Calculated properties

| crystal | symmetry | case | functional | remark | volume [Å3/atom] | measured |
|---|---|---|---|---|---|---|
| ordered In0.25Ga0.75P0.75Sb0.25 | P3m1 | - | DFT-r2SCAN | - | 23.7 | - |
| La2HfRh4Sn3 | P-4m2 | - | BEEF-vdW | - | 22.4 | - |
| V2Cu5Pd | P-4m2 | - | SevenNet-l3i5 (machine-learned potential) | - | 12.9 | - |
| Zr2PdCu | P4/mmm | +1% [110] uniaxial strain | PET-OMAD-S (machine-learned potential) | doubtful: it relaxed to a cell whose proportions differ from the given one's by over 8% | 17.4 | - |
| Ti6Y2N | P-3m1 | - | DFT-r2SCAN | - | 18.9 | - |
| Ti3Co3RhAl | C2221 | - | DFT-PBEsol | - | 12.9 | - |
| ordered Zn0.5Hg0.5GeP1.5As0.5 | P1 | - | DFT-PBEsol | - | 21.6 | - |
| Ti2CoAu | P4/mmm | - | optB88-vdW | - | 15.0 | - |
| Na2SrSe2 | P-3m1 | (11-20)-plane biaxial strain: +1% | MACE-MPA-0+D3(BJ) (machine-learned potential) | - | 27.3 | - |
| Ti2Mo | C2/m | - | DFT-r2SCAN | - | 16.3 | - |
| ordered Hg0.6Zn0.4S | I-4m2 | -0.5% [001] uniaxial strain | Stillinger-Weber (force field) | - | 22.8 | - |
| RuCo5 | P-62m | - | DFT-PBEsol | - | 10.7 | - |
| ordered ZnS0.6Se0.4 | R3m | - | MACE-MPA-0+D3(BJ) (machine-learned potential) | - | 20.8 | - |
| ordered Rb2Al2.5In0.5 | Imm2 | (001)-plane biaxial strain: +1% | MACE-MPA-0 (machine-learned potential) | - | 33.8 | - |
| IrRh3 | Pm-3m | - | DFT-r2SCAN | - | 13.9 | - |
| CaGeC2O6 | R-3 | - | MACE-MPA-0 (machine-learned potential) | - | 12.7 | - |
| Li2PbI4 | Imma | - | DFT-r2SCAN | - | 36.2 | - |
| MgCd2Hg2Se5 | I-4m2 | +1.6% biaxial strain in the (001) plane | DFT-r2SCAN | - | 28.8 | - |
| SnS (tin(II) sulfide) | P21/m | - | DFT-HSE06 | - | 24.8 | SnS (Pnma): volume = 24.54 Å³/atom (diffraction) |
| Cu2SiSe3 | Cc | (010)-plane biaxial strain: +2.25% | DFT-r2SCAN | - | 21.3 | - |
| WCo3 | P-6m2 | - | PET-OMat-S (machine-learned potential) | - | 12.3 | WCo3 (P63/mmc): volume = 11.69 Å³/atom (diffraction) |
| ZrRuMnAl | F-43m | - | TM | - | 14.9 | - |
| Cr2Cu3Ge | P63/mmc | - | SevenNet-0 (machine-learned potential) | not the ground state | 13.1 | - |
| MgZrCu4 | F-43m | - | mBEEF | - | 14.2 | - |
| Pd3NiSn2Sb6 | R-3 | - | MACE-MPA-0 (machine-learned potential) | - | 23.0 | - |
| Zr2AgAuIn4 | Amm2 | - | DFT-HSE06 | - | 20.9 | - |
| C7H4NiO2S7 | C2/c | at 1 GPa | r2SCAN+D3(BJ) | - | 14.0 | C7H4NiO2S7 (C2/c) at ambient pressure: volume = 15.38 Å³/atom (diffraction) |
| C6H6O4 | P21 | P = 2 GPa | r2SCAN+D3(BJ)-ATM | - | 8.3 | C6H6O4 (P21) at ambient pressure: volume = 9.73 Å³/atom (173 K, diffraction) |
| Y3Ni2Ag3 | P-62m | (0001)-plane biaxial strain: +1% | DFT-PBEsol | - | 19.7 | - |
| Ta5Al | C2/m | P = 6 GPa | HISS | - | 17.3 | - |
| CuAl3As2Se2 | P-4m2 | - | SCAN+rVV10 | - | 22.0 | - |
| Mo2Cr3C2 | C2/m | - | SevenNet-l3i5 (machine-learned potential) | - | 10.6 | - |